| compound | symmetry | system | theory | remark | result | expt. |
|---|---|---|---|---|---|---|
| calcium magnesium orthosilicate olivine | - | - | LAK | - | calculated least direct gap 5.45 eV | - |
| hexagonal calcium zinc oxysulfide (CaZnOS) | P6_3mc, No. 186 | - | vdW-DF-cx | - | calculated least direct gap 2.81 eV | band gap 3.7 eV (hexagonal) |
| kyawthuite (bismuth antimonate) | C2/c, No. 15 | - | r2SCAN+rVV10 | - | static dielectric constant 20.5 | static permittivity 20.1 (powder, dielectric measurement at 1 MHz) |
| CoBr2 | P-3m1 | - | optB86b-vdW | in its own antiferromagnetic order | net magnetic moment 0.00 μB/atom | - |
| rhombohedral lithium nitrate (LiNO3) | R-3c, No. 167 | - | PBE0 | - | calculated least direct gap 6.46 eV | - |
| rock-salt calcia | - | at the r²SCAN equilibrium geometry | G₀W₀@r2SCAN | - | calculated band gap 6.45 eV | band gap 7.0 eV |
| tetragonal K2ZnSn2Se6 | P4/ncc, No. 130 | - | HSE | - | lattice constant a 8.403 Å; lattice constant c 19.748 Å | a = 8.151, c = 19.57 Å (293 K, diffraction) |
| tetragonal lanthanum oxytelluride (La2O2Te) | I4/mmm, No. 139 | - | revPBE | - | formation energy -2.90 eV/atom | - |
| cubic CdSc2S4 | Fd-3m, No. 227 | - | PBE0 | - | formation energy -1.79 eV/atom | - |
| half-Heusler TiPtSn | F-43m | - | r2SCAN+rVV10, corrected for spin-orbit coupling | - | formation energy -0.93 eV/atom | - |
| orthorhombic erbium ferrite (ErFeO3) | Pnma, No. 62 | - | revPBE+D3 | - | volume 11.1 Å³/atom | volume 11.15 Å³/atom (diffraction) |
| scheelite zirconium orthogermanate | - | - | HSE06+D3 | - | volume 10.2 Å³/atom | volume 10.41 Å³/atom (diffraction) |
| pseudo-hollandite TlCr5Se8 | - | - | HSEsol | - | spin moment of Cr 2.98 μB | - |
| monoclinic FeTe2O5Br | P2_1/c, No. 14 | - | r2SCAN0 | - | formation energy -1.23 eV/atom | - |
| zincospiroffite (Zn2Te3O8) | - | - | r2SCAN0 | - | formation energy -1.27 eV/atom | formation enthalpy -1722 kJ/mol, or -1.373 eV/atom (powder, 298.15 K, acid-solution calorimetry in 5 N HCl) |
| cubic dimagnesium germanide | - | structure from r2SCAN with the rVV10 vdW correction | r²SCAN | - | electronic permittivity 12.9 | electronic permittivity 13.9 |
| alpha-spodumene (LiAlSi2O6) | - | - | B3LYP | - | elastic constant C33 270 GPa; elastic constant C44 101 GPa; elastic constant C66 63.5 GPa | - |
| C15 YRh2 | - | - | MS2 | - | lattice constant a 7.476 Å | a = 7.498 Å (MgCu2 type (C15)) |
| ReO3-type scandium trifluoride | - | - | BLYP | - | bulk modulus 87 GPa | bulk modulus 60 GPa (powder, high-pressure diffraction in silicone oil) |
| monoclinic erbium(III) chloride (ErCl3) | C2/m, No. 12 | - | vdW-DF2 | - | lattice constant a 6.941 Å; lattice constant b 11.969 Å; lattice constant c 6.457 Å; cell angle β 111.01 degrees | - |
| FeBr2 | P-3m1 | - | OFR2 | - | spin moment of Fe 3.46 μB | ordered moment 3.9 μB (for Fe) |
| skutterudite iridium triarsenide | - | - | HSE | - | elastic constant C33 298 GPa; elastic constant C44 96.6 GPa; elastic constant C66 96.6 GPa | - |
| orthorhombic bismuth selenide iodide (BiSeI) | Pnma, No. 62 | - | HSE06+D3 | - | volume 30.5 Å³/atom | volume 32.34 Å³/atom (293 K, diffraction) |
| delta-CsPbI3 | Pnma | - | GGA-PBE | - | volume 48.5 Å³/atom | volume 44.39 Å³/atom (293 K, diffraction) |